Simulation summary

Br6 Ge2 Pb1 in C2/m was studied in r²SCAN, where its density equals 3.232 g/cm³, its mean distance to the nearest neighbour equals 2.593 Å, its lattice constant a equals 14.92 Å, its β of the conventional cell equals 106.9 ° and its mean distance from the Br site to its first shell of neighbours equals 2.547 Å.
Within r²SCAN, Hf3 O8 Si1 in P-43m is found to have a density of 9.301 g/cm³, a mean distance to the nearest neighbour of 1.892 Å, a lattice constant a of 4.979 Å and a mean distance from the Si site to its 4 nearest neighbours of 1.673 Å.
Ge4 Pb1 S1 Se4 in R3m was studied in GGA-PBEsol, where its density equals 6.228 g/cm³, its mean distance to the nearest neighbour equals 2.714 Å, its lattice constant a equals 3.960 Å, its lattice constant c equals 49.82 Å and its mean distance from the Pb site to its 3 nearest neighbours equals 2.808 Å.
Within r²SCAN, Sr2PbO4 in Cmce is found to have a density of 6.561 g/cm³, a mean distance to the nearest neighbour of 2.218 Å, a lattice constant a of 5.923 Å, a lattice constant b of 12.45 Å, a lattice constant c of 6.130 Å and a mean distance from the Pb site to its 6 nearest neighbours of 2.161 Å.
Ba1 Mn1 O1 S1 in P2_1/m was studied in HSE, where its density equals 4.894 g/cm³, its mean distance to the nearest neighbour equals 2.330 Å, its lattice constant a equals 6.792 Å, its lattice constant b equals 6.159 Å, its lattice constant c equals 8.178 Å and its β of the conventional cell equals 107.5 °.
Mg3Cu2In in P4/mmm was studied in r²SCAN, where its density equals 4.931 g/cm³, its mean distance to the nearest neighbour equals 2.771 Å, its lattice constant a equals 3.122 Å, its lattice constant c equals 10.87 Å and its mean distance from the Cu site to its 14 nearest neighbours equals 2.935 Å.
Li2 Mg1 Se4 Ti1 in I-4 was studied in HSE, where its density equals 3.348 g/cm³, its mean distance to the nearest neighbour equals 2.460 Å, its lattice constant a equals 5.937 Å, its lattice constant c equals 11.31 Å and its mean distance from the Ti site to its 4 nearest neighbours equals 2.386 Å.
alpha-WB in I4_1/amd was studied in r²SCAN, where its density equals 15.63 g/cm³, its mean distance to the nearest neighbour equals 2.102 Å, its lattice constant a equals 3.130 Å, its lattice constant c equals 16.89 Å and its mean distance from the W site to its 7 nearest neighbours equals 2.348 Å. Measurements on it find a density of 16 g/cm³ (α, tetragonal, theoretical density) and a = 3.115, c = 16.92 Å (α-MoB type, tetragonal).
Cd5 S2 Se2 Te1 in R3m was studied in r²SCAN, where its density equals 5.294 g/cm³, its mean distance to the nearest neighbour equals 2.609 Å, its lattice constant a equals 4.323 Å, its lattice constant c equals 53.01 Å and its mean distance from the Cd site to its 4 nearest neighbours equals 2.652 Å.
Within r²SCAN, Bi1 La1 O4 in I4_1/a is found to have a density of 7.604 g/cm³, a mean distance to the nearest neighbour of 2.097 Å, a lattice constant a of 5.540 Å, a lattice constant c of 11.72 Å and a mean distance from the Bi site to its 4 nearest neighbours of 2.020 Å.
Within r²SCAN, Au2 Sb1 Tl1 in R-3m is found to have a density of 12.33 g/cm³, a mean distance to the nearest neighbour of 2.861 Å, a lattice constant a of 4.216 Å, a lattice constant c of 18.91 Å and a mean distance from the Tl site to its 6 nearest neighbours of 2.983 Å.
Within r²SCAN, Al1 As1 Ga2 N2 in P3m1 is found to have a density of 5.182 g/cm³, a mean distance to the nearest neighbour of 2.030 Å, a lattice constant a of 3.397 Å, a lattice constant c of 8.640 Å and a mean distance from the N site to its 4 nearest neighbours of 2.015 Å.
Co1 Rh3 Si8 in P422 was studied in r²SCAN, where its density equals 6.061 g/cm³, its mean distance to the nearest neighbour equals 2.419 Å, its lattice constant a equals 5.569 Å, its lattice constant c equals 5.232 Å, its mean distance from Co to its 10 nearest neighbours equals 2.439 Å and its mean distance from Rh to its 10 nearest neighbours equals 2.541 Å.
Within r²SCAN, La1 Ni2 Si2 in I4/mmm (remark: doubtful) is found to have a density of 6.377 g/cm³, a mean distance to the nearest neighbour of 2.500 Å, a lattice constant a of 4.101 Å and a mean distance from the Ni site to its 4 nearest neighbours of 2.333 Å. Experiment gives La1 Ni2 Si2 (I4/mmm) a = 4.112, c = 9.712 Å (polycrystal, Guinier powder X-ray diffraction).
Within r²SCAN, Ag1 Pt1 Ta6 in Pm-3 is found to have a density of 16.53 g/cm³, a mean distance to the nearest neighbour of 2.650 Å, a lattice constant a of 5.186 Å and a mean distance from the Ta site to its 14 nearest neighbours of 3.014 Å.
Li1 Sb1 Sn1 in P3m1 was studied in r2SCAN+rVV10, where its density equals 5.030 g/cm³, its mean distance to the nearest neighbour equals 2.908 Å, its lattice constant a equals 4.234 Å and its mean distance from the Sb site to its 6 nearest neighbours equals 2.915 Å.
Within r²SCAN, Mo3 N1 in P6_322 is found to have a density of 9.545 g/cm³, a mean distance to the nearest neighbour of 2.078 Å, a lattice constant a of 5.058 Å, a lattice constant c of 4.740 Å and a mean distance from the Mo site to its 2 nearest neighbours of 2.078 Å.
As1 I2 Sb1 Te2 in Pm was studied in r2SCAN+D3(BJ), where its density equals 5.553 g/cm³, its mean distance to the nearest neighbour equals 2.902 Å, its mean distance from As to its 6 nearest neighbours equals 2.989 Å and its mean distance from Sb to its 6 nearest neighbours equals 3.057 Å.
D019 Ti3Al was studied in r²SCAN, where its density equals 4.276 g/cm³, its mean distance to the nearest neighbour equals 2.817 Å, its lattice constant a equals 5.748 Å, its lattice constant c equals 4.631 Å and its mean distance from the Ti site to its 14 nearest neighbours equals 3.029 Å. Experiment gives Ti3Al (P63/mmc) a density of 4.28 g/cm³ (α2) and a = 5.798, c = 4.641 Å (D0_19, powder, 25.5 at.% Al, X-ray diffraction).
Mn3 Ta2 Ti1 in P4/mmm was studied in r²SCAN, where its density equals 11.52 g/cm³, its mean distance to the nearest neighbour equals 2.611 Å, its lattice constant a equals 3.025 Å, its lattice constant c equals 9.050 Å and its mean distance from the Ta site to its 8 nearest neighbours equals 2.620 Å.
Within r²SCAN, As4 Ga3 In2 Sb1 in R3m is found to have a density of 5.434 g/cm³, a mean distance to the nearest neighbour of 2.531 Å, a lattice constant a of 4.193 Å, a lattice constant c of 51.80 Å and a mean distance from the Sb site to its 4 nearest neighbours of 2.708 Å.
Within r²SCAN, Ge4 Sn1 in R3m is found to have a density of 5.381 g/cm³, a mean distance to the nearest neighbour of 2.495 Å, a lattice constant a of 4.149 Å, a lattice constant c of 50.83 Å and a mean distance from the Sn site to its 4 nearest neighbours of 2.602 Å.
Al3 Nb1 Pt2 in P4/mmm was studied in r²SCAN, where its density equals 10.30 g/cm³, its mean distance to the nearest neighbour equals 2.693 Å, its lattice constant a equals 2.897 Å, its lattice constant c equals 10.83 Å and its mean distance from the Pt site to its 8 nearest neighbours equals 2.660 Å.
Br5 Ca1 Cl1 Li2 Mg1 in P1 was studied in r²SCAN, where its density equals 3.359 g/cm³, its mean distance to the nearest neighbour equals 2.621 Å, its lattice constant a equals 6.821 Å, its lattice constant b equals 6.822 Å, its lattice constant c equals 7.371 Å and its mean distance from Cl to its 4 nearest neighbours equals 2.657 Å.
Hf1 Pt1 S1 Se5 Sn1 in P1 was studied in r2SCAN+rVV10, where its density equals 6.860 g/cm³, its mean distance to the nearest neighbour equals 2.514 Å, its lattice constant a equals 6.240 Å, its lattice constant b equals 6.363 Å, its lattice constant c equals 6.380 Å and its mean distance from S to its 3 nearest neighbours equals 2.513 Å.
B1 Ga4 P5 in I-4 was studied in r²SCAN, where its density equals 4.055 g/cm³, its mean distance to the nearest neighbour equals 2.174 Å, its lattice constant a equals 8.307 Å, its lattice constant c equals 5.277 Å and its mean distance from the P site to its first shell of neighbours equals 2.174 Å.
Ti3 Y1 in P6_3/mmc was studied in r²SCAN, where its density equals 4.651 g/cm³, its mean distance to the nearest neighbour equals 2.940 Å, its lattice constant a equals 6.323 Å, its lattice constant c equals 4.795 Å and its mean distance from the Ti site to its 12 nearest neighbours equals 3.073 Å.
Within r²SCAN, As1 Ba1 Ca1 Cu2 P1 in C2/m is found to have a density of 5.285 g/cm³, a mean distance to the nearest neighbour of 2.642 Å, a lattice constant a of 18.58 Å, a lattice constant b of 4.168 Å, a lattice constant c of 7.228 Å and a β of the conventional cell of 112.9 °.
Within r²SCAN, Hg4 Mg1 S1 Se4 in R3m is found to have a density of 6.926 g/cm³, a mean distance to the nearest neighbour of 2.613 Å, a lattice constant a of 4.308 Å, a lattice constant c of 52.55 Å and a mean distance from the Hg site to its 4 nearest neighbours of 2.647 Å.
Within r²SCAN, InGaAl3Sb5 in Imm2 is found to have a density of 4.772 g/cm³, a mean distance to the nearest neighbour of 2.690 Å, a lattice constant a of 4.421 Å, a lattice constant b of 4.421 Å, a lattice constant c of 31.13 Å and a mean distance from the Sb site to its 4 nearest neighbours of 2.704 Å.
C2 Ge2 La2 Pb1 Si1 W4 in I4mm was studied in r²SCAN, where its density equals 11.13 g/cm³, its mean distance to the nearest neighbour equals 2.404 Å, its lattice constant a equals 6.047 Å, its lattice constant c equals 11.57 Å, its mean distance from Ge to its 5 nearest neighbours equals 2.654 Å and its mean distance from Pb to its 5 nearest neighbours equals 2.797 Å.
Cu2 Pd3 Pt3 in Immm was studied in r²SCAN, where its density equals 15.07 g/cm³, its mean distance to the nearest neighbour equals 2.639 Å, its lattice constant a equals 3.836 Å, its lattice constant b equals 3.930 Å, its lattice constant c equals 15.08 Å and its mean distance from Pt to its 12 nearest neighbours equals 2.738 Å.